First-principles data

r2SCAN+D3(BJ) predicts that a sheet of 1T-HfS2 [#164] (1 layer) has a theoretical bandgap of 1.66 eV. When bulk HfS2 (CdI2-type layered hexagonal, P-3m1) is measured, the band gap is 2.01 eV (single crystal, 300 K, optical absorption).
DFT-PBEsol gives InGa2AlSb4 [#8] a theoretical bandgap of 0.00 eV.
DFT (r2SCAN) gives the (0 0 1) CdCl2 surface [#58] (9.7 Å film) a theoretical bandgap of 3.07 eV. Experiment gives bulk CdCl2 (phase not stated) a band gap of 6.7 eV (35 K, approximate, onset of interband transition above exciton peak, reflectance).
DFT-PBE gives the (1 0 0) anti-rutile Ti2N surface (19.8 Å film) a theoretical bandgap of 0.00 eV.
PBE+D4 gives the (1 1 0) Li3Ag surface [#225] (11.3 Å film) a theoretical bandgap of 0.00 eV.
PBE0@PBE predicts that AlIn3Se4 [#1] has a theoretical bandgap of 2.59 eV.
DFT-PBEsol predicts that a (001) film of NbC (about 11 Å thick, with Ta for the outermost Nb) has a theoretical bandgap of 0.00 eV.
HSEsol gives the (0 1 0) facet of mohite (Cu2SnS3) (17.4 Å film) a theoretical bandgap of 0.74 eV.
HSE06@PBE gives a sheet of alpha-GeSe (1 layer) a theoretical bandgap of 1.62 eV. When GeSe (Pnma) is measured, the band gap is 1.26 eV (nanostructure, 4 layers, diffuse reflectance).
DFT-PBEsol gives the (1 1 0) TaNbRu2 surface [#123] (10.7 Å film) a theoretical bandgap of 0.00 eV.
DFT-PBEsol predicts that Y3Sc3FeSb2 [#38] has a theoretical bandgap of 0.00 eV.
HSE06@PBE gives the (0 0 1) LuNbO4 surface [#13] (10.4 Å film) a theoretical bandgap of 5.44 eV.